cubic Laves phase Cr<sub>2</sub>Ta by PET-OMAD-S (machine-learned potential) -> lowest zone-center optical phonon frequency (negative if imaginary) 142.8 1/cm
zircon-type yttrium vanadate by vdW-DF-cx -> volume 13.3 Å³/atom [experiment: volume 13.28 Å³/atom (diffraction)]
wolframite-type gallium orthotantalate (P2/c), (001) in-plane biaxial strain of -2.4% by evGW@r²SCAN -> theoretical smallest direct gap 6.178 eV
InGaPAs (R3m) by PBEsol (remark: without LO-TO splitting) -> maximum zone-center phonon frequency (no LO-TO splitting) 351 1/cm
BrH<sub>4</sub>ILiNaO<sub>2</sub> (Pm), under 4 GPa by PBEsol+D3(BJ) -> volume 12.6 Å³/atom
Hf<sub>4</sub>ScTi (Amm2), (100) in-plane biaxial strain of +2.4% by PET-OMat-S (machine-learned potential) -> lowest zone-center optical phonon frequency (negative if imaginary) 85.89 1/cm
CdZn3Se4 (Pmm2) by r²SCAN+D3(BJ) (remark: doubtful: it includes the strain energy of another functional's geometry) -> ΔH<sub>f</sub> -0.79 eV atom⁻¹
CuRhTi (C2/c) by r2SCAN -> volume 13.8 Å³/atom
Al<sub>2</sub>Ir<sub>2</sub>NiPt (P4mm) by HSE06 -> lowest zone-center optical phonon frequency (negative if imaginary) 88.29 1/cm
ordered ZnS<sub>0.25</sub>Se<sub>0.25</sub>Te<sub>0.5</sub> (I-42m) by r2SCAN -> ρ 5.278 g/cc, avg. NN distance r<sub>NN</sub> 2.453 Å, lattice parameter a 5.836 Å, c-axis lattice parameter 11.60 Å, ⟨d<sub>NN</sub>⟩ (Zn site, 4-fold coordination) 2.525 Å
Hf<sub>2</sub>S<sub>3</sub>Ti (P-62c) by SCAN (remark: doubtful: it includes the strain energy of another functional's geometry) -> energy relative to the composition-weighted average of TiS and HfS in their P-6m2 forms 9.215 meV per atom
ordered Ba<sub>0.5</sub>Sr<sub>0.5</sub>BrI (Imma) by TPSS (remark: doubtful: it includes the strain energy of another functional's geometry) -> ΔH<sub>f</sub> -2.12 eV atom⁻¹
MnTa<sub>4</sub> (I4/m) by PBEsol -> lowest zone-center optical phonon frequency (negative if imaginary) 120.8 1/cm
Cd3Sb2 (P-3m1), on the lattice of In3Sb2 by r2SCAN -> c-axis resistivity–mean free path product 35.73 10⁻¹⁶ Ω m²
ordered Mo<sub>0.5</sub>W<sub>1.5</sub>Ta (Cmm2) by optB88-vdW -> near-Fermi-level density of states (DOS, window half-width ≈ 0.2 eV) 0.531 states/eV per atom
AsCuSSi (R3m) by HSE06 -> electron band mass 0.26 m₀
Al<sub>4</sub>CdRu<sub>3</sub> (Pmmm) by HSE06 -> near-Fermi-level density of states (DOS, window half-width ≈ 0.2 eV) 0.240 states/eV per atom
beta-elemental tin, under uniaxial strain of +0.5% in the [001] direction by PBEsol -> theoretical electronic band gap 0.00 eV [experiment: unstrained Sn (I41/amd): band gap 0 eV (a metal, no gap)]
AgPd<sub>2</sub>Zn<sub>6</sub> (P-62m) by r²SCAN+SOC -> ΔH<sub>f</sub> -0.23 eV atom⁻¹
CuSr (R-3m) by SevenNet-l3i5 (machine-learned potential) (remark: without LO-TO splitting) -> maximum zone-center phonon frequency (no LO-TO splitting) 203 1/cm
ordered HgS<sub>0.25</sub>Se<sub>0.5</sub>Te<sub>0.25</sub> (Pmm2) by Stillinger-Weber (force field) -> K<sub>0</sub> 51 GPa
Sr2GaSbO6 (I4/m) by MACE-MPA-0 (machine-learned potential) -> volume 12.7 Å³/atom
bismuth oxytelluride (I4/mmm), (001) in-plane biaxial strain of -1.6% by PBEsol (remark: without LO-TO splitting) -> maximum zone-center phonon frequency (no LO-TO splitting) 414 1/cm
TiSnGe2O8 (Imm2) by r2SCAN -> volume 10.3 Å³/atom